Computed values

formula	symmetry	case	method	remark	formation energy per atom [eV atom⁻¹]	measured
LiTaS3	R3c	-	DFT-PBEsol	-	-1.00	-
LaGaO3	Pm-3m	-	DFT-PBE	doubtful: it includes the strain energy of another functional's geometry	-2.58	-
InTaSeS	Pmm2	(1+1) SL	AM05	-	-0.82	-
Zn4TeSeS2	Cm	(1+1) SL	BLYP	doubtful: it includes the strain energy of another functional's geometry	-0.68	-
LaScAl2O6	P4/mmm	2 + 2 superlattice	SevenNet-l3i5 (machine-learned potential)	-	-3.07	-
AgCu2Sn	Pmm2	-	DFT (LDA)	doubtful: it includes the strain energy of another functional's geometry	0.04	-
HgZnMgTe3	Imm2	-	PET-OMAD-S (machine-learned potential)	-	-0.44	-
ordered Zr0.5Hf0.5O2	Cmmm	-	DFT-PBE	-	-3.48	-
WHfN2	P-6m2	-	revTPSS	doubtful: it includes the strain energy of another functional's geometry	-0.96	-
SrPbBiTaO6	Amm2	2 + 2 superlattice	MACE-MPA-0 (machine-learned potential)	-	-2.21	-
Bi2Mg2Sr	P-3m1	-	rSCAN	doubtful: it includes the strain energy of another functional's geometry	-0.76	-
Sn2Ge2SSeTe2	Pm	(2+2) SL	rev-vdW-DF2	-	-0.26	-
InAgTe2	I-42d	-	DFT-PBE	doubtful: it includes the strain energy of another functional's geometry	-0.23	formation enthalpy = -123 kJ/mol
SnZrS4	C2/m	-	PBE+D3(BJ)	-	-1.03	-
PtPdZr2Si4	Pm	(2+2) SL	DFT-PBEsol	-	-0.77	-
TiSiGe2	P-4m2	(3+3) SL	DFT (LDA)	doubtful: it includes the strain energy of another functional's geometry	0.31	-
rock-salt AgCl	Fm-3m	-	DFT-PBEsol	-	-0.42	formation enthalpy = -127 kJ/mol (298.15 K)
paraelectric NbLiO3	-	-	DFT-PBE	-	-2.56	NbLiO3 (rhombohedral, R3c): formation enthalpy = -1342 kJ/mol (powder, 298 K, oxide melt solution calorimetry with thermochemical cycle)
ScBiO3	R3c	-	RPBE	doubtful: it includes the strain energy of another functional's geometry	-2.18	-
Zr2Ta2C2PN	P4/mmm	3 + 3 superlattice	DFT-PBEsol	-	-0.82	-
PbHgO3	R-3c	-	DFT-r2SCAN	doubtful: it includes the strain energy of another functional's geometry	-0.74	-
rutile TiO2	P42/mnm	-	PBE+D3(BJ)-ATM	-	-3.05	formation enthalpy = -944 kJ/mol (rutile, 298 K)
SnSr6GeO2	Pmma	(2+2) SL	MACE-MPA-0+D3(BJ) (machine-learned potential)	-	-1.61	-
WSeTe	-	sheet	PBE+D3(BJ)	-	-0.17	-